| Crystal | Symmetry | Case | Functional | Remark | Result | experimental value |
|---|---|---|---|---|---|---|
| TlAgS | P-6m2 | - | DFT-PBEsol | - | incompressibility 48 GPa | - |
| TaIrGe | F-43m | - | evGW0@r2SCAN | - | calculated band gap 1.31 eV | band gap = 1.64 eV (cubic half-Heusler (LiAlSi-type), ceramic, 300 K, UV-vis diffuse reflectance) |
| molybdenum diphosphide | Cmc2_1 | - | DFT (LDA) | - | mean density of states in a window of roughly ±0.2 eV centred on E_F 0.176 states/eV per atom | - |
| bismuth selenobromide | P6_3mc | +2.25% (0001) biaxial strain | DFT (LDA) | - | calculated minimum vertical band gap 1.139 eV | BiSeBr (Pnma): smallest direct gap = 1.54 eV (film, room-temperature photoluminescence peak) |
| sodium gallate | R-3m | +1% (0001) biaxial strain | r2SCAN+rVV10 | - | volume 10.3 Å³ per atom | unstrained NaGaO2 (Pna21): volume = 13.12 Å³/atom (diffraction) |
| ordered Ca0.25Sr0.75S | P4/mmm | +1.5% (100) biaxial strain | CHGNet 0.3.0 (machine-learned potential) | - | volume 27.3 Å³ per atom | - |
| AlGa2PTe3 | Cm | - | DFT-PBEsol | without LO-TO splitting | maximum zone-center phonon frequency (no LO-TO splitting) 382 1/cm | - |
| Ti2CGe | R3m | - | HSE12 | - | mean density of states in a window of roughly ±0.2 eV centred on E_F 0.298 states/eV per atom; average Fermi velocity 6.823 10⁵ m/s | - |
| Ca2LiSbO | P4/mmm | - | MACE-MPA-0 (machine-learned potential) | without LO-TO splitting | maximum zone-center phonon frequency (no LO-TO splitting) 311 1/cm | - |
| Ti4Ta4CrMo | P-1 | - | DFT-HSE06 | - | calculated band gap 0.00 eV | - |
| Mg2Zn3S4Te | R3m | -1.5% biaxial strain in the (0001) plane | r2SCAN+rVV10+SOC | - | volume 21.9 Å³ per atom | - |
| CuWTi2 | P4/mmm | - | EAM (force field) | doubtful: it relaxed to a cell whose proportions differ from the given one's by over 8% | C44 93.42 GPa; ν (Hill average) 0.319; speed of sound (longitudinal, polycrystalline) 5.238 km s⁻¹; v_t (polycrystal) 2.703 km s⁻¹; Debye temperature from elastic constants 358.7 K | - |
| Ir2RhNb | P4/mmm | fixed NbRhCo2 cell | DFT-r2SCAN | - | mean nearest-neighbor separation 2.611 Å; avg. NN distance at the Ir site (12 neighbors) 2.617 Å | - |
| InNi2IrB | P4/mmm | - | DFT-PBEsol | - | volume 12.5 Å³ per atom | - |
| CuAuCdGeS3Te | P1 | - | DFT-HSE06 | doubtful: it includes the strain energy of another functional's geometry | Cu2CdGeS3Te–Au2CdGeS3Te mixing energy (Cm endmembers as reference) 5.462 meV atom⁻¹ | - |
| Ta3S2 | I4/mmm | - | r2SCAN+D3(BJ) | - | mean density of states in a window of roughly ±0.2 eV centred on E_F 0.433 states/eV per atom | - |
| AlTa3C2 MAX phase | - | +0.5% [0001] uniaxial strain | DFT-r2SCAN | - | a-axis length 3.083 Å; length of lattice vector c 19.30 Å; density 12.41 g cm⁻³; mean nearest-neighbor separation 2.304 Å; shortest Ta–neighbor distance in the first coordination shell 2.188 Å; longest center-to-vertex distance in the Ta coordination polyhedron 2.212 Å | unstrained AlTa3C2 (P63/mmc): a = 3.09, c = 19.16 Å, density = 12.2 g/cm³ (theoretical density from lattice parameters) |
| Sc2AsSe | P6_3/mmc | fixed Sc2AsTe cell | DFT-PBEsol | - | mean density of states in a window of roughly ±0.2 eV centred on E_F 0.542 states/eV per atom | - |
| Al2GaBSb4 | Amm2 | - | DFT-PBEsol | - | incompressibility 60 GPa | - |
| CuSbTe | Pmn2_1 | - | DFT-r2SCAN | - | volume 24.2 Å³ per atom | - |
| MoSeTe | P-3m1 | - | DFT (LDA) | - | mean density of states in a window of roughly ±0.2 eV centred on E_F 0.483 states/eV per atom | - |
| Sb2S2Se | R3m | - | r2SCAN+rVV10 | - | E_f -0.30 eV atom⁻¹ | - |
| wolframite-type indium vanadate | - | - | DFT-r2SCAN | - | volume 11.0 Å³ per atom | InVO4 (Cmcm): volume = 13.53 Å³/atom (diffraction) |
| Al3CuNiRu | Amm2 | - | DFT-PBEsol | - | mean density of states in a window of roughly ±0.2 eV centred on E_F 0.526 states/eV per atom; G_VRH 68.53 GPa; Hill Young's modulus E_H 178.9 GPa; intraband plasma frequency ω_p (isotropic average) 4.400 eV; product of resistivity and electron mean free path, averaged over directions 10.96 10⁻¹⁶ Ω m²; ν (Hill average) 0.305 | - |